Simulation summary

HSE06 predicts that monoclinic Be4S5SeZn2 in Cm, No. 8 has a calculated least direct gap of 4.68 eV.
HSE06 predicts that tetragonal ordered Hf0.5Ti0.5O2 in I41md, No. 109 has a calculated least direct gap of 4.16 eV and a calculated band gap with spin-orbit coupling of 3.96 eV. Experimentally, Hf0.5Ti0.5O2 (orthorhombic, Pbcn) has an optical gap of 3.42 eV (film, annealed, indirect allowed transition, XPS Hf:Ti 0.38:0.62, optical absorption).
HSE06 gives monoclinic Cd10Cu4Ga5LiS20 in P2, No. 3 a calculated least direct gap of 1.46 eV and a calculated band gap with spin-orbit coupling of 1.46 eV.
HSE06 predicts that Sr2CaTi3O9 in P4/mmm has a calculated least direct gap of 3.78 eV and a calculated band gap with spin-orbit coupling of 3.34 eV.
HSE06 gives Si15C12N4 in I-43m a calculated least direct gap of 2.83 eV.
HSE06 predicts that rhombohedral In3O6Sb in R-3, No. 148 has a calculated least direct gap of 3.65 eV.
HSE06 predicts that sulvanite-type Cu3TaS4 in P-43m has a calculated least direct gap of 3.44 eV.
HSE06 predicts that KBiS2 in R-3m has a calculated least direct gap of 2.46 eV and a calculated band gap with spin-orbit coupling of 1.55 eV. Measurements on it find a band gap of 1.55 eV (powder, diffuse reflectance). Measurements on KBiS2 (alloy, Fm-3m) find a band gap of 1.23 eV (diffuse reflectance).
HSE06 gives GaAlO3 in P2/c a calculated least direct gap of 6.20 eV, a density of 5.31 g/cm³ and an energy above competing phases of 27 meV/atom. When GaAlO3 (alloy, R-3c) is measured, the band gap is 6.45 eV (film, XPS energy-loss onset).
HSE06 predicts that RbCuTe in Cmcm has a calculated least direct gap of 2.97 eV.
HSE06 predicts that triclinic Ca6Co4Li2Mg2MnO32Si8Y in P1, No. 1 has a calculated least direct gap of 1.33 eV.
HSE06 gives orthorhombic Bi4O15W3 in Ima2, No. 46 a calculated least direct gap of 3.27 eV and a calculated band gap with spin-orbit coupling of 3.24 eV.
HSE06 gives monoclinic Zr(CO3)(OH)2 in P21, No. 4 a calculated least direct gap of 5.93 eV.
HSE06 predicts that monoclinic LaMgO6SbSr in P21, No. 4 has a calculated least direct gap of 5.63 eV, a density of 6.16 g/cm³ and an energy above competing phases of -36 meV/atom.
r2SCAN+U+rVV10 predicts that monoclinic CuH4MgO4 in C2/c, No. 15 has a calculated least direct gap of 2.76 eV.
r2SCANh gives triclinic Ag12Ge6Hg6S23Sn in P1, No. 1 a calculated least direct gap of 1.52 eV and a density of 5.65 g/cm³.
HSE06 predicts that orthorhombic Be2PoTe in Pna21, No. 33 has a calculated least direct gap of 2.68 eV.
HSE06 gives orthorhombic AgInMg2S4 in Pmn21, No. 31 a calculated least direct gap of 2.88 eV and a calculated band gap with spin-orbit coupling of 2.88 eV.
HSE06 predicts that tetragonal P2S5Si4 in P42/mcm, No. 132 has a calculated least direct gap of 3.60 eV, a density of 1.30 g/cm³ and an energy above competing phases of 16 meV/atom.
HSE06 gives orthorhombic AlBa2LaO5 in Pbcm, No. 57 a calculated least direct gap of 5.33 eV, a density of 6.05 g/cm³ and an energy above competing phases of -8 meV/atom.
HSE06 gives cubic SSeZr in F-43m, No. 216 a calculated least direct gap of 0.82 eV.
HSE06 predicts that BaSr2(O2)3 in P-1 has a calculated least direct gap of 4.54 eV and a calculated band gap with spin-orbit coupling of 4.54 eV.
HSE06 predicts that ZnSnP2 in Cm has a calculated least direct gap of 1.20 eV. When ZnSnP2 (chalcopyrite, I-42d) is measured, the band gap is 1.64 eV (photoelectrochemical measurement).
HSE06 predicts that monoclinic Hf2Mg3Sc6Te16 in C2/m, No. 12 has a calculated least direct gap of 0.99 eV and a calculated band gap with spin-orbit coupling of 0.66 eV.
r2SCAN predicts that Pb4LuNb3O13 in P1 has a calculated least direct gap of 2.45 eV.
HSE06 gives orthorhombic MgN4Re2 in Pnnm, No. 58 a calculated least direct gap of 2.66 eV and a calculated band gap with spin-orbit coupling of 0.84 eV.
HSE06 predicts that tetragonal scheelite BiO4V has a calculated least direct gap of 3.37 eV and a calculated band gap with spin-orbit coupling of 3.10 eV.
HSE06 predicts that triclinic Ba5O28Ru9 in P1, No. 1 has a calculated least direct gap of 1.90 eV.
HSE06 gives CdPdSn2O6 in Cmmm a calculated least direct gap of 2.34 eV.
HSE06 predicts that monoclinic Ge3LiN5Zn in P21, No. 4 has a calculated least direct gap of 3.41 eV and a calculated band gap with spin-orbit coupling of 3.36 eV.
HSE06 gives orthorhombic BaO3Pt in Pbca, No. 61 a calculated least direct gap of 3.77 eV.
HSEsol gives tetragonal In2S2Se in I41md, No. 109 a calculated least direct gap of 2.68 eV, a calculated band gap with spin-orbit coupling of 2.62 eV, a density of 4.08 g/cm³ and an energy above competing phases of 44 meV/atom.